Computed values

PbMgSSe [P3m1, No. 156] | PET-MAD-S 1.6 (machine-learned potential) (remark: without LO-TO splitting) | maximum zone-center phonon frequency (no LO-TO splitting) 352 cm⁻¹
rock-salt yttrium monobismuthide | PBEsol (remark: without LO-TO splitting) | maximum zone-center phonon frequency (no LO-TO splitting) 147 cm⁻¹
A15 trimolybdenum silicide | PBEsol (remark: without LO-TO splitting) | maximum zone-center phonon frequency (no LO-TO splitting) 340 cm⁻¹
B8 aluminum monophosphide, under biaxial strain of -0.5% in the (0001) plane | PBE (remark: without LO-TO splitting) | maximum zone-center phonon frequency (no LO-TO splitting) 424 cm⁻¹
NiCu2Al3 [P4/mmm, No. 123] | EAM (force field) (remark: doubtful: it relaxed to a cell whose proportions differ from the given one's by over 8%; without LO-TO splitting) | maximum zone-center phonon frequency (no LO-TO splitting) 281 cm⁻¹
InAlSb2 [P3m1], on the lattice of InGaSb2 | PBEsol (remark: without LO-TO splitting) | maximum zone-center phonon frequency (no LO-TO splitting) 307 cm⁻¹
NiCuSn2 [Pnnm, No. 58] | SevenNet-0 (machine-learned potential) (remark: without LO-TO splitting) | maximum zone-center phonon frequency (no LO-TO splitting) 229 cm⁻¹
CdZnTe2 [R3m] | PBEsol (remark: without LO-TO splitting) | maximum zone-center phonon frequency (no LO-TO splitting) 182 cm⁻¹
1T-hafnium(IV) sulfide, uniaxial strain ∥ [1-100]: +2% | PBE+D3(BJ) (remark: without LO-TO splitting) | maximum zone-center phonon frequency (no LO-TO splitting) 327 cm⁻¹; vs experiment: unstrained HfS2 (1T, P-3m1): highest zone-centre phonon = 340.2 cm⁻¹ (300 K, Raman scattering)
rock-salt SmO | PBE (remark: without LO-TO splitting) | maximum zone-center phonon frequency (no LO-TO splitting) 268 cm⁻¹
3C-carborundum | PBEsol+D3(BJ) (remark: without LO-TO splitting) | maximum zone-center phonon frequency (no LO-TO splitting) 804 cm⁻¹; vs experiment: highest zone-centre phonon = 797.5 cm⁻¹ (3C (zinc blende), 292 K, FTIR reflectance)
ordered Sc0.5In0.5N [C2/m, No. 12] | PBE (remark: without LO-TO splitting) | maximum zone-center phonon frequency (no LO-TO splitting) 565 cm⁻¹
HgZnSeTe [P2, No. 3] | PBEsol (remark: without LO-TO splitting) | maximum zone-center phonon frequency (no LO-TO splitting) 248 cm⁻¹
LiInNCl [R3m] | PBE+D3(BJ) (remark: without LO-TO splitting) | maximum zone-center phonon frequency (no LO-TO splitting) 470 cm⁻¹
Ga2AsBi [P-4m2, No. 115], (110)-plane biaxial strain: -2.25%, cell clamped out of plane | PBE (remark: without LO-TO splitting) | maximum zone-center phonon frequency (no LO-TO splitting) 226 cm⁻¹
Cd2CrGe2 [Imm2, No. 44] | PET-OMat-S (machine-learned potential) (remark: without LO-TO splitting) | maximum zone-center phonon frequency (no LO-TO splitting) 197 cm⁻¹
half-Heusler ScPdSb [F-43m] | PET-OMat-S (machine-learned potential) (remark: without LO-TO splitting) | maximum zone-center phonon frequency (no LO-TO splitting) 210 cm⁻¹
La2PN [P4/mmm, No. 123] | optB88-vdW (remark: without LO-TO splitting) | maximum zone-center phonon frequency (no LO-TO splitting) 265 cm⁻¹
AgCuGa [I4mm, No. 107] | PET-OMAD-S (machine-learned potential) (remark: without LO-TO splitting) | maximum zone-center phonon frequency (no LO-TO splitting) 172 cm⁻¹
delafossite LuAgO2 | PBEsol (remark: without LO-TO splitting) | maximum zone-center phonon frequency (no LO-TO splitting) 620 cm⁻¹
PbHgS2 [P3m1, No. 156] | rVV10 (remark: without LO-TO splitting) | maximum zone-center phonon frequency (no LO-TO splitting) 255 cm⁻¹
Al5InN6 [P31m], -1.5% biaxial strain in the (0001) plane | PET-OMAD-S (machine-learned potential) (remark: without LO-TO splitting) | maximum zone-center phonon frequency (no LO-TO splitting) 770 cm⁻¹
BaYbPCl [R3m, No. 160] | MACE-MPA-0+D3(BJ) (machine-learned potential) (remark: without LO-TO splitting) | maximum zone-center phonon frequency (no LO-TO splitting) 234 cm⁻¹
PbAs2Ta2O9 [I4/mmm, No. 139] | MACE-MPA-0 (machine-learned potential) (remark: without LO-TO splitting) | maximum zone-center phonon frequency (no LO-TO splitting) 884 cm⁻¹
KLaTi2O6 [Amm2, No. 38], under biaxial strain of -0.5% in the (001) plane | PET-OMAD-S (machine-learned potential) (remark: without LO-TO splitting) | maximum zone-center phonon frequency (no LO-TO splitting) 728 cm⁻¹
cryolite-type Na3LuF6 [P21/c] | PET-MAD-S 1.6 (machine-learned potential) (remark: without LO-TO splitting) | maximum zone-center phonon frequency (no LO-TO splitting) 487 cm⁻¹
Co4Cu [Cm, No. 8] | SevenNet-0 (machine-learned potential) (remark: without LO-TO splitting) | maximum zone-center phonon frequency (no LO-TO splitting) 254 cm⁻¹
germanium(II) telluride, 2D form | SevenNet-0 (machine-learned potential) (remark: without LO-TO splitting) | maximum zone-center phonon frequency (no LO-TO splitting) 145 cm⁻¹
CaCd2 [I4/mmm] | PET-OMat-S (machine-learned potential) (remark: doubtful: it relaxed to a cell whose proportions differ from the given one's by over 8%; without LO-TO splitting) | maximum zone-center phonon frequency (no LO-TO splitting) 142 cm⁻¹
ordered In0.5Ga0.5N [P3m1, No. 156], under an applied pressure of 6 GPa | PET-OMAD-S (machine-learned potential) (remark: without LO-TO splitting) | maximum zone-center phonon frequency (no LO-TO splitting) 674 cm⁻¹
cubic perovskite barium zirconium oxide, uniaxial strain ∥ [111]: +0.8% | LDA (remark: without LO-TO splitting) | maximum zone-center phonon frequency (no LO-TO splitting) 523 cm⁻¹; vs experiment: unstrained BaZrO3 (cubic perovskite, Pm-3m): highest zone-centre phonon = 516 cm⁻¹ (single crystal, infrared reflectivity with Kramers-Kronig analysis)
ilmenite lithium metaniobate, under an applied pressure of 12 GPa | PBEsol (remark: without LO-TO splitting) | maximum zone-center phonon frequency (no LO-TO splitting) 800 cm⁻¹; vs experiment: LiNbO3 (R-3) at ambient pressure: highest zone-centre phonon = 738 cm⁻¹ (powder, Raman scattering)